Simulation summary

| Compound | Symmetry | Case | Theory | Remark | Result | measured |
|---|---|---|---|---|---|---|
| Sc2InN3 | P4/mmm | - | DD-r2SCANH | - | calculated width of the largest electronic gap close to E_F 1.360 eV; calculated energy separation between the highest filled and lowest empty states 1.360 eV | - |
| CsNa2Bi | P-3m1 | - | HSE | - | calculated width of the largest electronic gap close to E_F 0.490 eV; calculated energy separation between the highest filled and lowest empty states 0.490 eV | - |
| MgVO3 | Cmcm | As substituting for V, 1 in 6 | r²SCAN | - | calculated width of the largest electronic gap close to E_F 1.986 eV; calculated energy separation between the highest filled and lowest empty states 1.175 eV | - |
| Sr3Sn2O7 | Cmcm | Cu_Sn, sublattice concentration 1/4 | r²SCAN | doubtful: the cell's symmetry or starting geometry may have kept it from a lower structure | calculated width of the largest electronic gap close to E_F 1.864 eV; calculated energy separation between the highest filled and lowest empty states 0.000 eV | - |
| Ba2OTe | P4/nmm | Sb_Te, 25% Sb substitution | HSE | doubtful: the cells may be in different spin or electronic states, so their differences needn't come from the stated change | calculated width of the largest electronic gap close to E_F 1.523 eV; calculated energy separation between the highest filled and lowest empty states 0.000 eV; maximum local spin moment 0.510 μ_B | undoped Ba2OTe (P4/nmm): optical gap 3.0 eV (approximate value) |
| CaInVF6 | P312 | - | r2SCANh | doubtful | calculated width of the largest electronic gap close to E_F 2.454 eV | - |
| KBa2O6I | R-3 | - | HSE | - | calculated width of the largest electronic gap close to E_F 4.886 eV; calculated energy separation between the highest filled and lowest empty states 4.886 eV | - |
| Co4B6O13 | I-43m | - | HSE | not the ground state | calculated width of the largest electronic gap close to E_F 4.588 eV; calculated energy separation between the highest filled and lowest empty states 4.588 eV; maximum local spin moment 2.625 μ_B | - |
| Zn2In2S5 | R3m | Ag_Zn (site 1 of 2), sublattice concentration 1/8 | r2SCAN+D3(BJ) | doubtful: the moment doesn't fit the electron count, so bands are partly filled on this k-mesh | calculated width of the largest electronic gap close to E_F 0.952 eV; calculated energy separation between the highest filled and lowest empty states 0.000 eV | undoped Zn2In2S5 (IIIa, R3m): band gap 2.65 eV (77 K, direct, E perpendicular to c, reflection) |
| Ti2Si3C5 | Imm2 | - | LDA | - | calculated width of the largest electronic gap close to E_F 0.900 eV; calculated energy separation between the highest filled and lowest empty states 0.900 eV | - |
| Sn6SiO8 | I-4m2 | W_Sn, sublattice concentration 1/12 | HSE | doubtful: the moment doesn't fit the electron count, so bands are partly filled on this k-mesh | calculated width of the largest electronic gap close to E_F 0.405 eV; calculated energy separation between the highest filled and lowest empty states 0.000 eV; total spin magnetic moment of the cell 3.5 μ_B; maximum local spin moment 2.091 μ_B | - |
| SrZrN2 | R-3m | V_Sr^0, 52 atoms per supercell | HSE | - | calculated width of the largest electronic gap close to E_F 1.500 eV; calculated energy separation between the highest filled and lowest empty states 0.000 eV | - |
| Sc3GaO6 | Cmc21 | - | HSE | - | calculated width of the largest electronic gap close to E_F 5.881 eV; calculated energy separation between the highest filled and lowest empty states 5.881 eV | - |
| Y2SSeH2 | P-3m1 | - | HLE16 | - | calculated width of the largest electronic gap close to E_F 2.166 eV; calculated energy separation between the highest filled and lowest empty states 2.166 eV | - |
| K2TiS3 | C2/c | V_S^0 (3-fold site), 24 atoms per supercell | HSE | - | calculated width of the largest electronic gap close to E_F 2.059 eV; calculated energy separation between the highest filled and lowest empty states 0.742 eV | - |
| Sn3S4Se2 | P3m1 | Cl_Se (site 1 of 2), sublattice concentration 1/14 | LDA | - | calculated width of the largest electronic gap close to E_F 0.617 eV; calculated energy separation between the highest filled and lowest empty states 0.000 eV | - |
| Sr4GeTeI2 | P2/m | - | HISS | - | calculated width of the largest electronic gap close to E_F 0.745 eV; calculated energy separation between the highest filled and lowest empty states 0.745 eV | - |
| In5Ga3N8 | Pm | Zn_In (site 3 of 5), sublattice concentration 1/10 | HSE | - | calculated width of the largest electronic gap close to E_F 1.158 eV; calculated energy separation between the highest filled and lowest empty states 0.000 eV | - |
| gahnite (ZnAl2O4) | - | Ag_Al, 6.25% Ag substitution | LDA | - | calculated width of the largest electronic gap close to E_F 2.438 eV; calculated energy separation between the highest filled and lowest empty states 0.534 eV | - |
| BeSnPAs | I212121 | - | r²SCAN | - | calculated width of the largest electronic gap close to E_F 0.991 eV; calculated energy separation between the highest filled and lowest empty states 0.991 eV | - |
| 3R-CuInO2 | - | Be_In, sublattice concentration 1/7 | SCAN+rVV10 | - | calculated width of the largest electronic gap close to E_F 0.736 eV; calculated energy separation between the highest filled and lowest empty states 0.000 eV | - |
| Al4Sb3P | P-43m | P_Al^0, 32 atoms per supercell | r2SCAN50 | - | calculated width of the largest electronic gap close to E_F 2.540 eV; calculated energy separation between the highest filled and lowest empty states 2.540 eV | - |
| Li2PtO3 | C2/m | Mg_Li (site 1 of 3), sublattice concentration 1/12 | HSE | - | calculated width of the largest electronic gap close to E_F 3.139 eV; calculated energy separation between the highest filled and lowest empty states 0.000 eV | undoped Li2PtO3 (C2/m): band gap 2.3 eV (UV-visible reflectance) |
| CdAl2Te4 | P-42m | Mg substituting for Al, 1 in 8 | HSE | - | calculated width of the largest electronic gap close to E_F 2.226 eV; calculated energy separation between the highest filled and lowest empty states 0.000 eV | - |